First-principles data

When Zn2F3I (space group Cm) is calculated with HSE06+D3, the calculated minimum direct band gap is 4.333 eV.
We ran HSE06+D3(BJ) on H2 S3 Se1 Y2 (space group Pm) (ε_[010] = -0.75%, uniaxial) and found that its calculated minimum direct band gap is 3.050 eV, its elastic strain energy is 0.297 meV atom⁻¹ and its applied uniaxial stress (σ > 0 for tension) is -0.607 GPa.
We ran rVV10 on Sb4 Se3 (space group Pnma) and found that its calculated minimum direct band gap is 0.834 eV.
When La2 O5 Te2 Zr2 (space group I4/mmm) (under 3 GPa pressure) is calculated with PBEsol, the calculated minimum direct band gap is 0.516 eV.
We ran r2SCAN on YAuTe2 (space group R-3m) and found that its calculated minimum direct band gap is 1.732 eV.
We ran DD-RSH-CAM on PbBrI (space group C2/m) and found that its calculated minimum direct band gap is 3.667 eV.
When Mg1 O3 Zn2 (space group I-4m2) (biaxially strained by -1% in the (001) plane) is calculated with RS-DDH, the calculated minimum direct band gap is 3.799 eV. As measured, Mg1 O3 Zn2 (alloy, P63mc) has a band gap of 3.99 eV (film, optical transmission).
When Ba1 O3 Ti1 (space group C2221) is calculated with RS-DDH, the calculated minimum direct band gap is 3.829 eV. Experimentally, Ba1 O3 Ti1 (P4mm) has a smallest direct gap of 3.05 eV (298 K, optical absorption).
When S6 Sn2 Ti1 (space group P-31m) is calculated with HSE06+D3(BJ), the calculated minimum direct band gap is 1.100 eV, the Voigt–Reuss–Hill shear modulus is 26.69 GPa, the VRH Young's modulus is 66.49 GPa, the C11 is 138.8 GPa, the C12 is 41.65 GPa and the C13 is 15.09 GPa.
We ran HSE06+D3 on ZrSSe (space group P63mc) and found that its calculated minimum direct band gap is 2.048 eV and its relative energy vs. the P3m1 polymorph is 2.46 meV atom⁻¹.
When Ag1 Al1 Hg2 Se4 (space group I-42m) is calculated with evGW@r²SCAN, the calculated minimum direct band gap is 0.964 eV.
When B1 La1 N2 (space group R-3m) (biaxially strained by -1.5% in the (10-10) plane) is calculated with M08-HX, the calculated minimum direct band gap is 6.582 eV.
We ran r²SCAN+D3(BJ) on Mg1 O3 Sn1 (space group P21/m) (biaxially strained by +3% in the (001) plane) and found that its calculated minimum direct band gap is 2.377 eV.
When ScGaAlN3 (space group Imm2) (-2% biaxial strain in the (001) plane) is calculated with PBEsol, the calculated minimum direct band gap is 1.709 eV.
When KNbS2 (space group P-6m2) is calculated with GW (G0W0@HSE06), the calculated minimum direct band gap is 1.844 eV.
We ran revTPSS on CdGeP2 chalcopyrite (under biaxial strain of +1% in the (001) plane, other dimensions fixed) and found that its calculated minimum direct band gap is 0.855 eV. Experiment gives unstrained CdGeP2 (chalcopyrite, I-42d) a band gap of 1.8 eV (298 K).
When Be1 Na1 P1 (space group P-6m2) is calculated with PBEsol, the calculated minimum direct band gap is 1.513 eV.
When Br2 Cl4 Rb2 Ti1 (space group I4/mmm) is calculated with SCAN0, the calculated minimum direct band gap is 4.092 eV.
We ran TASK on Br2 I1 Sc1 (space group C2/m) (at the lattice parameters of TlBr2I) and found that its calculated minimum direct band gap is 0.233 eV.
When Cd4ZnTe5 (space group R3m) is calculated with HSE06, the calculated minimum direct band gap is 1.556 eV. In the lab, Cd4ZnTe5 (alloy, F-43m) shows a band gap of 1.57 eV (300 K, optical transmission cut-on).
When Br1 Cl5 Cs2 Si1 (space group I4mm) (at the lattice parameters of Cs2GeCl5Br) is calculated with PBE0, the calculated minimum direct band gap is 4.880 eV.
When ordered GaP0.8Sb0.2 (space group Imm2) (biaxially strained by +1% in the (100) plane) is calculated with HSE06, the calculated minimum direct band gap is 1.306 eV, the elastic strain energy is 2.391 meV atom⁻¹ and the average of the two in-plane principal stresses (tension taken as positive) is 1.726 GPa.
When Ag2 Cl6 Pb1 Sr1 (space group R-3) (ε_[1-100] = +0.75%, uniaxial) is calculated with HSE06, the calculated minimum direct band gap is 4.875 eV, the elastic strain energy is 0.086 meV atom⁻¹ and the applied uniaxial stress (σ > 0 for tension) is 0.116 GPa.
When Ga2 Mg1 O4 (space group Cmcm) (at the lattice parameters of MgAl2O4) is calculated with HSE06, the calculated minimum direct band gap is 6.016 eV.